RPBE predicts that TaWC2 (R-3m) has an electronic DOS in a window of about ±0.4 eV centered on the Fermi energy of 0.404 states/eV per atom. r2SCAN meta-GGA gives Ag$_{11}$NiSbSn$_3$ (Pm) ((100)-plane biaxial strain: -3%) an electronic DOS in a window of about ±0.4 eV centered on the Fermi energy of 0.311 states/eV per atom, an elastic strain energy of 10.05 meV atom⁻¹ and an average in-plane normal stress (+ tensile, − compressive) of -2.745 GPa. DFT (PBE) gives ErFeSn (P$\bar{6}$2m) a formation enthalpy of -0.3 eV atom⁻¹. mBJ gives FeNaO$_6$Y$_2$ (R$\bar{3}$) (+3% strain applied along the [0001] axis) a max. atomic spin moment m$_s$ of 2.489 Bohr magnetons. HSE06 hybrid DFT gives MgNiO$_6$Ti$_2$ (R3) ((0001)-plane biaxial strain: +1%) a max. atomic spin moment m$_s$ of 1.708 Bohr magnetons. HSE06@PBE gives GeO$_6$Si$_2$ (C222) (under biaxial strain of +2% in the (100) plane, other dimensions fixed) a calculated direct band gap of 6.099 eV. optB88-vdW gives CuNiS$_2$Se$_2$ (P2/m) an electronic DOS in a window of about ±0.2 eV centered on the Fermi energy of 0.541 states/eV per atom. DFT (PBE) gives HfZrTiSiO8 (I-4m2) (-0.8% biaxial strain in the (001) plane) a calculated E$_{gap}$ of 3.7 eV. PET-MAD-S 1.6 (machine-learned potential) predicts that zinc-blende ZnS (F-43m) (-2% uniaxial strain along [111]) has a lowest optical phonon frequency at Γ (imaginary shown as negative) of 279.4 cm^-1. r2SCAN meta-GGA predicts that As$_2$Ba$_2$Mn$_3$O$_2$ (I$\bar{4}$m2) (-3% strain applied along the [110] axis) (remark: doubtful) has a DOS spin polarization near E$_F$ of -56.47 %. MACE-MPA-0 (machine-learned potential) predicts that CNNbTa (Cm) has a lowest optical phonon frequency at Γ (imaginary shown as negative) of 98.22 cm^-1. DFT (PBE) gives As$_2$Ga$_7$P$_4$Sb (R3m) (+1.5% strain applied along the [0001] axis) a unit-cell edge length a of 4.003 Å, a c lattice constant of 69.98 Å, a calculated density of 4.534 g/cm3, a ⟨d$_{NN}$⟩ of 2.435 Å, a minimum first-shell distance around Sb of 2.577 Å and a longest Sb–X distance (X = first-shell neighbor) of 2.707 Å. DFT (PBEsol) predicts that orthorhombic perovskite NbO$_3$Rb has a lowest optical phonon frequency at Γ (imaginary shown as negative) of 30.87 cm^-1. rSCAN predicts that cristobalite-type AsBO$_4$ has a formation enthalpy of -1.9 eV atom⁻¹. r2SCAN meta-GGA gives Ba3SrCr4O12 (Pmmm) a max. atomic spin moment m$_s$ of 2.310 Bohr magnetons. PET-MAD-S 1.6 (machine-learned potential) gives AsGaInN (R3m) (remark: without LO-TO splitting) a highest-frequency Γ mode without LO–TO splitting of 556 cm^-1. r2SCAN meta-GGA gives Ruddlesden–Popper Ba$_3$O$_7$Sn$_2$ a stiffness matrix element C33 of 220.9 GPa, a stiffness matrix element C44 of 56.05 GPa, a VRH Poisson's ratio of 0.269, a longitudinal sound velocity v$_l$ (polycrystalline) of 5.638 km s⁻¹, a transverse sound velocity v$_t$ of the polycrystalline aggregate of 3.171 km s⁻¹ and a Debye characteristic temperature from elastic data of 421.6 K. DFT (PBE) gives BiHg$_3$ (Fm$\bar{3}$m) an avg. Fermi velocity v$_F$ of 7.517 10⁵ m/s, a stiffness matrix element C11 of 33.76 GPa, a stiffness matrix element C12 of 37.76 GPa and a stiffness matrix element C44 of -8.20 GPa. Experimentally, unstrained IrO2 (P42/mnm) has a volume of 10.68 Å³/atom (diffraction). PET-OMat-S (machine-learned potential) predicts that IrO$_2$ (P4$_2$/mnm) ((001)-plane biaxial strain: -1.5%) has a volume per atom of 11 Å^3/atom. r2SCAN meta-GGA gives B$_2$PbS$_7$Sc$_2$ (R32) a formation enthalpy of -1.0 eV atom⁻¹. DFT (PBE) gives Cd2BiTaO6 (R-3) a volume per atom of 14 Å^3/atom. DFT (PBEsol) gives Co$_4$CuTa$_2$Ti$_3$ (P4mm) a calculated density of 10.03 g/cm3, a ⟨d$_{NN}$⟩ of 2.564 Å, a unit-cell edge length a of 2.962 Å, a c lattice constant of 15.18 Å and a Co-site bond distance averaged over the first neighbor shell of 2.689 Å. r2SCAN meta-GGA predicts that Si$_5$Sn$_3$ (P$\bar{4}$3m) (+2.4% strain applied along the [111] axis) (remark: without LO-TO splitting) has a highest-frequency Γ mode without LO–TO splitting of 424 cm^-1. DFT-LDA gives SbSe$_4$V (P6$_3$/mmc) ((0001)-plane biaxial strain: -3.6%) a calculated E$_{gap}$ of 0.0 eV. DFT (PBEsol) predicts that HfO$_6$Sr$_2$Zr (P4/mbm) has a volume per atom of 14 Å^3/atom. r2SCAN meta-GGA predicts that Cu$_3$Ni$_3$Sn$_2$ (Pmm2) has a formation enthalpy of 0.0 eV atom⁻¹. DFT (PBEsol) gives LaCuS2 (P21/c) (at 16 GPa) a hole effective mass (harmonic mean over directions) of 0.364 m_0. GW (G0W0@PBEsol) predicts that AlB$_2$N$_3$ (Imm2) (+0.75% shear deformation between [010] and [001]) has a calculated direct band gap of 4.827 eV. As measured, PbSe (phase not stated) has a band gap of 0.27 eV (300 K, direct, at L point). HSEsol gives PbSe (Cmcm) a calculated E$_{gap}$ of 1.3 eV. r2SCAN meta-GGA predicts that Cd2SnO4 (Pbam) has a formation enthalpy of -1.5 eV atom⁻¹. r2SCAN meta-GGA predicts that Ge$_3$N$_8$Si$_3$ (P$\bar{6}$) has a calculated E$_{gap}$ of 3.8 eV. r2SCAN meta-GGA predicts that F$_6$MnNaV (P4$_2$nm) ((001)-plane biaxial strain: +0.5%) (remark: doubtful: the run may have ended in a false, metastable or unconverged electronic or spin state) has an electronic DOS in a window of about ±0.4 eV centered on the Fermi energy of 0.361 states/eV per atom and a DOS spin polarization near E$_F$ of 100 %.